formula & space group & method & volume [Å³/atom] & measured \\
\hline
zinc-blende CdSe & #216 & PET-OMAD-S (machine-learned potential) & 28.1 & CdSe (P63mc): volume 28.05 Å³/atom (diffraction) \\
tetragonal Ba2CaPbTi4O12 & #139 & DFT-PBEsol & 12.2 & - \\
monoclinic MnSnAs2O8 & #12 & PET-OMat-S (machine-learned potential) & 13.6 & - \\
wurtzite ZnSe & P63mc & DFT-PBE & 23.6 & volume 22.39 Å³/atom (diffraction) \\
tetragonal Pb3SeTe2 & #139 & DFT-PBEsol & 31.6 & - \\
tetragonal CuSe & #129 & rev-vdW-DF2 & 18.9 & CuSe (P63/mmc): volume 19.31 Å³/atom (diffraction) \\
trigonal WMo2 & #164 & MACE-MPA-0 (machine-learned potential) & 15.8 & - \\
tetragonal K2Ga3 & #139 & DFT-r2SCAN & 27.3 & - \\
orthorhombic Sc2SnO5 & #63 & PET-MAD-S 1.6 (machine-learned potential) & 13.4 & - \\
monoclinic In2Ga2AlPAs4 & #8 & DFT-r2SCAN & 24.4 & - \\
hexagonal Sc2In & #194 & PET-MAD-S 1.6 (machine-learned potential) & 23.1 & - \\
monoclinic BaPbF2ClI & #6 & DFT-PBEsol & 24.4 & - \\
CuPt-type InGaP2 & - & DFT-r2SCAN & 22.9 & - \\
monoclinic Al2B3P5 & #8 & DFT-PBEsol & 14.7 & - \\
2H-GaP & - & PET-OMAD-S (machine-learned potential) & 20.1 & GaP (F-43m): volume 20.24 Å³/atom (diffraction) \\
WC-type NbN & - & DFT-PBE & 11.1 & volume 10.44 Å³/atom (diffraction) \\
antifluorite Rb2Se & #225 & DFT-PBE & 44.5 & volume 42.97 Å³/atom (diffraction) \\
CuSnO2 & P4mm & PBE+D3(BJ) & 15.1 & - \\
cubic Ga8PN7 & #225 & MACE-MPA-0 (machine-learned potential) & 10.7 & - \\
Ru2Al3 & I4/mmm & DFT (LDA) & 13.2 & - \\
rhombohedral Sc2InGaO6 & #146 & DFT-PBEsol & 11.4 & - \\
scheelite ZrGeO4 & - & DFT-PBEsol & 10.4 & volume 10.41 Å³/atom (diffraction) \\
trigonal Cd2ZnTe3 & #156 & bond-order (force field) & 31.8 & - \\
KMgAs & P4/nmm & SevenNet-l3i5 (machine-learned potential) & 27.8 & - \\